formula; space group; functional; bulk modulus [GPa]; measured
MgSO3; R-3; r²SCAN; 79; -
SrAgSn3; I4mm; r2SCAN+rVV10; 54; -
AgGa3As2Te2; P-4m2; r2SCAN+rVV10; 60; -
BaCuSeF; P4/nmm; r²SCAN; 59; -
FeTeSe; P213; r²SCAN; 45; -
GeS3; P21/m; r2SCAN+rVV10; 20; -
C40 titanium disilicide; P6222; r²SCAN; 151; TiSi2 (Fddd): bulk modulus = 148.9 GPa (single crystal, Hill average of Nakamura's measured elastic constants)
calcium indium oxide; Fd-3m; r²SCAN; 137; -
CaZrP2; I41/amd; r²SCAN; 88; -
Mn3Si; Fm-3m; r²SCAN; 194; -
CuGePS; Pmn21; r²SCAN; 86; -
TiMoS3; P21/m; r²SCAN; 95; -